r2SCAN predicts that tetragonal AlLiO₂ (space group I4̄2d) has a magnetic moment of 0.0 μB/atom.

r2SCAN+U predicts that manganosite (MnO) has a formation energy per atom of -2.0 eV atom⁻¹. As measured, it has a formation enthalpy of -384.9 kJ/mol, or -1.995 eV/atom (298 K).

r2SCAN predicts that tetragonal ULiN₂ (space group I4₁/amd) has a magnetic moment of 0.0 μB/atom.

r2SCAN+D4 gives LuBiO2Cl2 (space group P21/m) an electron effective mass for density of states calculations of 2.62 m_0, a smallest splitting between the lowest and next conduction bands near the conduction band minimum of 0.00 eV, a minimum directional electron effective mass of 0.82 m_0, a heaviest principal electron mass of 4.01 m_0, a vertical energy gap from the conduction band edge to the next band up of 0.00 eV and a hole density-of-states effective mass of 2.41 m_0.

r2SCAN predicts that β-Rb₂C₂O₄ has a V/N of 16 Å³ per atom. As measured, it has a volume of 16.09 Å³/atom (diffraction).

PBE predicts that the +1%-strained O-bridged Si dimer structure terminated by H (left) and Br (right) has a strain and steric energy penalty of 0.12 eV per dimer and an IE of 5.27 eV.

PBE predicts that the (0001) surface of NaW4P5 (space group P63/mmc) has a specific surface energy of 0.7 J/m^2.

VASP (rev-vdW-DF2) predicts that SiO₂ (ATO, 264 K, 3.5 bar) (Kr/Ar mixture with 10% Kr, desorption pressure 0.02 bar) has a gravimetric working capacity of 0.461 mmol/g.